{"compound": "Mo3Pt4Co", "space_group": "Cmm2", "method": "r2SCAN", "elastic Debye temperature θD [K]": 340.9}
{"compound": "K3SiTe3", "space_group": "C2/m", "method": "PBEsol", "elastic Debye temperature θD [K]": 162.3}
{"compound": "ScLaAl₂O₆", "space_group": "P3̄m1", "method": "PBEsol", "elastic Debye temperature θD [K]": 564.9}
{"compound": "RuGa₂", "space_group": "P4/mmm", "method": "r2SCAN", "elastic Debye temperature θD [K]": 394.6, "lab value": "RuGa2 (orthorhombic TiSi2 type, Fddd): Debye temperature 450 K (ceramic, from elastic constants, ultrasonic pulse echo)"}
{"compound": "Hf2Ag", "space_group": "Cmmm", "method": "r2SCAN", "elastic Debye temperature θD [K]": 189.8}
{"compound": "FePdAl₂", "space_group": "P4/mmm", "method": "r2SCAN", "elastic Debye temperature θD [K]": 555.4}
{"compound": "PdAuAl₂", "space_group": "P4/mmm", "method": "PET-MAD-S 1.6 (machine-learned potential)", "elastic Debye temperature θD [K]": 246.1}
{"compound": "KBaAs", "space_group": "P6̄2m", "method": "PBEsol", "elastic Debye temperature θD [K]": 191.2}
{"compound": "ScBi₂O₄Cl", "space_group": "P4/mmm", "method": "r2SCAN", "elastic Debye temperature θD [K]": 322.3}
{"compound": "CuAl₃As₂S₂", "space_group": "P4̄m2", "method": "PBEsol", "elastic Debye temperature θD [K]": 383.4}
{"compound": "YCoMn", "space_group": "Pmma", "method": "r2SCAN", "elastic Debye temperature θD [K]": 346.3}
{"compound": "Ta5Ni", "space_group": "Cmmm", "method": "PET-OMat-S (machine-learned potential)", "elastic Debye temperature θD [K]": 247.9}